With HSE06, we obtain for pentalithium gallate (#10) a calculated direct band gap of 5.737 eV.

Calculations on NaGaPbO4 (#82) (on the lattice of NaGaGeO4) with HSE06 yield a calculated direct band gap of 3.068 eV.

Calculations on NbRhGe (#216) with MS0 yield a calculated direct band gap of 1.253 eV.

With evGW0@r²SCAN, we obtain for BeHg3S4 (#121) (+1% biaxial strain in the (001) plane, other dimensions held) a calculated direct band gap of 1.324 eV.

With HSE06, we obtain for BaSiN2 (#64) a calculated direct band gap of 4.299 eV. Experiment gives BaSiN2 (Cmce) an optical gap of 4.1 eV (roughly, at an unstated temperature).

Calculations on bismuth selenoiodide (#186) with optB86b-vdW yield a calculated direct band gap of 1.520 eV. As measured, BiSeI (Pnma) has a smallest direct gap of 1.39 eV (film, room-temperature photoluminescence peak).

Calculations on beryllium hydride (#122) with HSE06 yield a calculated direct band gap of 7.087 eV.

With PBEsol, we obtain for Ba2ScTaO6 (#12) a calculated direct band gap of 3.076 eV. In the lab, Ba2ScTaO6 (Fm-3m) shows a band gap of 4.66 eV (powder, diffuse reflectance).